Computed values

O₄TaTi (Cmmm, No. 65) by r2SCAN (remark: doubtful: it includes the strain energy of another functional's geometry) → formation energy -3.12 eV/atom
Al₅GaN₆ (P-6m2, No. 187) by PET-OMat-S (machine-learned potential) → K0 187 GPa
BrNZn₂, two-dimensional structure, -1% equibiaxial in-plane strain by HSE06@PBE (remark: doubtful) → conduction band minimum below the vacuum level 3.35 eV
Fe₇Pt (Im-3m, No. 229) by LAK → cell volume per atom 13.1 Å^3/atom
Ca₂O₆SiTi (P4/mmm, No. 123) by PBE (remark: without LO-TO splitting) → highest-frequency Γ mode without LO–TO splitting 842 cm^-1
ordered Ga₀.₇₅In₀.₂₅N (P3m1, No. 156) by HSE06@PBE → calculated energy gap 1.82 eV [measured: Ga0.75In0.25N (alloy, P63mc): band gap 2.55 eV (film, 105 nm, 295 K, optical transmission)]
α-gallium phosphate by HSE06@PBE → calculated direct band gap 6.691 eV [measured: band gap 7.1 eV]
F₆NaNiRh (P4₂nm, No. 102) by r2SCAN → magnetic moment 0.22 Bohr magnetons per atom